formula  space group  case  theory  result  experiment
Cu3AgCo  Imm2, No. 44  -1% uniaxial strain along [010]  DFT (PBE)  lattice constant a 2.653 Å; lattice constant b 3.625 Å; lattice constant c 13.52 Å; density 9.130 g/cm³; mean distance to the nearest neighbour 2.547 Å; shortest distance from Ag to its first shell of neighbours 2.653 Å  -
VTaS5  Pm, No. 6  at 5 GPa  DFT (PBEsol)  lattice constant a 4.521 Å; lattice constant b 3.822 Å; lattice constant c 7.290 Å; density 5.178 g/cm³; mean distance to the nearest neighbour 2.276 Å; shortest distance from S to its first shell of neighbours 2.216 Å  -
L12 NiAu3  -  at 8 GPa  DFT (PBEsol)  lattice constant a 3.919 Å; density 17.92 g/cm³; mean distance to the nearest neighbour 2.771 Å; shortest distance from Au to its first shell of neighbours 2.771 Å; longest distance from Au to its first shell of neighbours 2.771 Å; change in volume -3.851 %  -
TiWO5  Amm2  -  DFT (PBE)  lattice constant a 3.780 Å; lattice constant b 3.814 Å; lattice constant c 12.84 Å; density 5.591 g/cm³; mean distance to the nearest neighbour 1.890 Å  -
FeV9C6  I4/m, No. 87  -  DFT (PBE)  lattice constant a 5.349 Å; lattice constant c 10.43 Å  -
CrZrCN  R3m, No. 160  at 5 GPa  DFT (PBE)  lattice constant a 3.158 Å; lattice constant c 14.68 Å; density 6.650 g/cm³; mean distance to the nearest neighbour 2.149 Å; mean distance from the Zr site to its 6 nearest neighbours 2.259 Å  -
MoNb  Cmmm, No. 65  at 16 GPa  DFT (PBE)  lattice constant a 3.158 Å; lattice constant b 4.485 Å; lattice constant c 4.441 Å; density 9.970 g/cm³; mean distance to the nearest neighbour 2.725 Å; shortest distance from Nb to its first shell of neighbours 2.725 Å  -
PbMg2  Fm-3m, No. 225  -  r2SCAN meta-GGA  lattice constant a 6.823 Å; density 5.350 g/cm³; mean distance to the nearest neighbour 2.954 Å; shortest distance from Mg to its first shell of neighbours 2.954 Å; longest distance from Mg to its first shell of neighbours 2.954 Å  a = 6.836 Å (300 K), density 5.1 g/cm³ (antifluorite)
ordered Hf0.5Ti0.5I4  P2, No. 3  -  PBE+D3(BJ)  lattice constant a 6.898 Å; lattice constant b 8.240 Å; lattice constant c 7.058 Å; density 5.408 g/cm³; mean distance to the nearest neighbour 2.713 Å; β of the conventional cell 108.1 °  -
NiPd6Zr6Si16  Fm-3m, No. 225  -  DFT (PBE)  lattice constant a 12.21 Å  -
Co3NiSi8  C2/m  +0.8% biaxial strain in the (100) plane  DFT (PBE)  lattice constant a 12.54 Å; lattice constant b 3.825 Å; lattice constant c 6.622 Å; density 4.890 g/cm³; mean distance to the nearest neighbour 2.317 Å; shortest distance from Co to its first shell of neighbours 2.304 Å  -
TiSiO4  P2, No. 3  -3% biaxial strain in the (100) plane  DFT (PBEsol)  lattice constant a 5.809 Å; lattice constant b 5.172 Å; lattice constant c 8.963 Å; density 2.589 g/cm³; mean distance to the nearest neighbour 1.675 Å; shortest distance from O to its first shell of neighbours 1.624 Å  -
ordered Si0.5Ge0.25Sn0.25  P-4m2, No. 115  -  DFT (PBE)  lattice constant a 4.121 Å; lattice constant c 5.849 Å; density 4.137 g/cm³; mean distance to the nearest neighbour 2.497 Å; shortest distance from Sn to its first shell of neighbours 2.590 Å; longest distance from Sn to its first shell of neighbours 2.590 Å  -
TiSe2  -  atomically thin sheet  DFT (PBE)  lattice constant a 3.539 Å; mean distance to the nearest neighbour 2.565 Å; height between the outermost atoms 3.102 Å; shortest distance from Ti to its first shell of neighbours 2.565 Å; longest distance from Ti to its first shell of neighbours 2.565 Å  -
ZrHfSr2O6  P4/mmm, No. 123  -  DFT (PBEsol)  lattice constant a 4.118 Å; lattice constant c 8.237 Å; density 6.432 g/cm³; mean distance to the nearest neighbour 2.226 Å  -
LiAgP2S6  C2  -0.5% biaxial strain in the (010) plane  DFT (PBEsol)  lattice constant a 11.03 Å; lattice constant b 6.862 Å; lattice constant c 6.573 Å; density 3.048 g/cm³; mean distance to the nearest neighbour 2.145 Å; shortest distance from Ag to its first shell of neighbours 2.583 Å  -
Ba2TiOF6  Cc  +3% uniaxial strain along [010]  DFT (PBEsol)  lattice constant a 11.28 Å; lattice constant b 9.546 Å; lattice constant c 7.158 Å; density 4.893 g/cm³; mean distance to the nearest neighbour 2.164 Å; shortest distance from Ti to its first shell of neighbours 1.747 Å  Ba2TiOF6 (Cc): a = 11.446, b = 9.304, c = 7.252 Å (diffraction structure refinement, on the paper's own axes)
VBGe2  R3m  -  DFT (PBEsol)  lattice constant a 3.081 Å; lattice constant c 19.91 Å; density 6.298 g/cm³; mean distance to the nearest neighbour 2.270 Å  -
CoMnLa  Imma, No. 74  -1.5% biaxial strain in the (001) plane  DFT (PBE)  lattice constant a 5.319 Å; lattice constant b 5.352 Å; lattice constant c 7.228 Å; density 8.160 g/cm³; mean distance to the nearest neighbour 2.733 Å; shortest distance from La to its first shell of neighbours 2.974 Å  -
L21-AlNi2Ti  -  -  r2SCAN meta-GGA  lattice constant a 5.847 Å; density 6.387 g/cm³; mean distance to the nearest neighbour 2.532 Å  a = 5.87 Å (Cu2AlMn type (L21)), density 6.38 g/cm³ (DO3)
FeSb2  Pnnm  -1.5% biaxial strain in the (010) plane  DFT (PBEsol)  lattice constant a 5.689 Å; lattice constant b 6.466 Å; lattice constant c 3.072 Å; density 8.799 g/cm³; mean distance to the nearest neighbour 2.519 Å; shortest distance from Sb to its first shell of neighbours 2.519 Å  FeSb2 (marcasite, Pnnm): a = 5.82, b = 6.52, c = 3.19 Å (single crystal, on the paper's own axes); unstrained FeSb2 (seinajokite, marcasite type, Pnnm): density 8.27 g/cm³
CsRbClI  P4mm  -1.2% biaxial strain in the (001) plane  DFT (PBEsol)  lattice constant a 4.931 Å; lattice constant c 7.588 Å; density 3.427 g/cm³; mean distance to the nearest neighbour 3.355 Å; shortest distance from Rb to its first shell of neighbours 3.208 Å; longest distance from Rb to its first shell of neighbours 3.508 Å  -
NbMo3N4  P63mc  at 5 GPa  DFT (PBEsol)  lattice constant a 5.674 Å; lattice constant c 5.652 Å; density 9.205 g/cm³; mean distance to the nearest neighbour 2.159 Å; mean distance from the Nb site to its 6 nearest neighbours 2.174 Å  -
SnTiS4  P-3m1, No. 164  -  PBE+D3(BJ)  lattice constant a 3.532 Å; lattice constant c 11.38 Å; density 3.983 g/cm³; mean distance to the nearest neighbour 2.498 Å  -
FeB-type TiSi  Pnma  +1% uniaxial strain along [100]  DFT (PBE)  lattice constant a 6.601 Å; lattice constant b 3.633 Å; lattice constant c 4.999 Å; density 4.208 g/cm³; mean distance to the nearest neighbour 2.485 Å; shortest distance from Si to its first shell of neighbours 2.404 Å  TiSi (Pnma): a = 6.55, b = 3.64, c = 4.99 Å (published cell of synthetic TiSi, on the paper's own axes); unstrained TiSi (Pnma): density 4.21 g/cm³ (X-ray)
In2CTe  R3m, No. 160  -0.75% uniaxial strain along [0001]  DFT (PBE)  lattice constant a 4.005 Å; lattice constant c 21.88 Å; density 6.053 g/cm³; mean distance to the nearest neighbour 2.386 Å; shortest distance from Te to its first shell of neighbours 2.823 Å; longest distance from Te to its first shell of neighbours 3.140 Å  -
Cr5Pd15C  P4/mmm  -  DFT (PBE)  lattice constant a 3.999 Å; lattice constant c 19.43 Å  -
Mo4SSeTe6  Pm, No. 6  -  rev-vdW-DF2  lattice constant a 5.977 Å; lattice constant b 3.457 Å; lattice constant c 13.87 Å; density 7.305 g/cm³; mean distance to the nearest neighbour 2.605 Å; β of the conventional cell 90.03 °  -
Si2GeN4  P1, No. 1  +0.5% uniaxial strain along [010]  DFT (PBEsol)  lattice constant a 5.730 Å; lattice constant b 7.938 Å; lattice constant c 7.932 Å; density 3.930 g/cm³; mean distance to the nearest neighbour 1.748 Å; shortest distance from N to its first shell of neighbours 1.707 Å  -
HfZr2N3  P-3m1  -2% biaxial strain in the (0001) plane  DFT (PBEsol)  lattice constant a 3.137 Å; lattice constant c 8.011 Å; density 9.802 g/cm³; mean distance to the nearest neighbour 2.234 Å; shortest distance from N to its first shell of neighbours 2.219 Å; longest distance from N to its first shell of neighbours 2.282 Å  -
Li2H2OS  Pm, No. 6  -  DFT (PBE)  lattice constant a 3.521 Å; lattice constant b 3.670 Å; lattice constant c 5.359 Å; density 1.542 g/cm³; mean distance to the nearest neighbour 1.425 Å; β of the conventional cell 96.14 °  -
Si2N2O  Cmc21, No. 36  +1.2% biaxial strain in the (010) plane  DFT (PBEsol)  lattice constant a 9.038 Å; lattice constant b 5.489 Å; lattice constant c 4.926 Å; density 2.723 g/cm³; mean distance to the nearest neighbour 1.678 Å; shortest distance from O to its first shell of neighbours 1.639 Å  Si2N2O (Cmc21): a = 8.843, b = 5.473, c = 4.835 Å (on the paper's own axes); unstrained Si2N2O (sinoite, Cmc21): density 2.84 g/cm³